Q: What does vdW-DF3-opt2 give for GaNb4S8 (space group F-43m)?
A: The average volume per atom is 19.1 Å³ per atom.
Experiment gives GaNb4S8 (F-43m) a volume of 19.14 Å³/atom (293 K, diffraction).

Task: estimate the PBE+D3 result for K2Hg3Sn2S8 (space group Aea2).
Answer: average volume per atom 27.2 Å³ per atom
In experiments on it, the volume is 27.20 Å³/atom (293 K, diffraction).

Task: estimate the PBE0 result for jeppeite (potassium hexatitanate) (space group C2/m, monoclinic).
Answer: average volume per atom 12.6 Å³ per atom
In the lab, it shows a volume of 12.73 Å³/atom (diffraction).

Q: What does HSE06+D3 give for orthorhombic BaDy₂CuO₅ (space group Pnma, orthorhombic)?
A: The average volume per atom is 13.2 Å³ per atom.
Experimentally, it has a volume of 13.73 Å³/atom (diffraction).

Q: What does revTPSS give for C54 TiSi2 (space group Fddd)?
A: The average volume per atom is 13.8 Å³ per atom.
Experiment gives TiSi2 (Fddd) a volume of 14.14 Å³/atom (diffraction).

Task: estimate the r2SCAN meta-GGA result for orthorhombic lead tetraborate (space group Pmn2₁, orthorhombic).
Answer: average volume per atom 8.6 Å³ per atom
In the lab, it shows a volume of 8.58 Å³/atom (293 K, diffraction).

Q: What does r2SCAN meta-GGA give for LiNbO3-type lithium tantalate?
A: The average volume per atom is 10.5 Å³ per atom.
Experimentally, it has a volume of 10.57 Å³/atom (293 K, diffraction).

Task: estimate the SCAN result for tetragonal thorium oxyselenide (space group P4/nmm, tetragonal).
Answer: average volume per atom 19.1 Å³ per atom
Experimentally, it has a volume of 19.10 Å³/atom (diffraction).